As measured, undoped InGaZnO4 (R-3m) has a band gap of 3.27 eV (powder, optical gap). According to HSE06, Ag incorporated on the In sublattice (Ag$_\text{In}$) in InGaZnO$_4$ (R3m, #160) (1 in 4) has a calculated largest eigenvalue gap in the neighborhood of the Fermi level of 1.750 eV, a calculated occupied-unoccupied gap of 1.750 eV, a total spin magnetic moment of the cell of 2 μB and a largest on-site spin moment of 0.813 μB.

According to r²SCAN, the (100) surface of Pd3Cu7 (C2/m) (6.4 Å film) has a specific surface energy of 1.80 J m⁻².

According to r2SCAN-L, neutral C at an interstitial site (C$_\text{i}$) in Mg$_3$AgCu$_2$ (P4/mmm, #123) (24-atom cell) has a density of states within about 0.4 eV of the Fermi energy of 0.294 states/eV per atom.

At the HSE06 level, the (100) surface of PtSnSe (Pca2$_1$, #29) (6.3 Å film) shows a VBM depth below vacuum of 4.68 eV.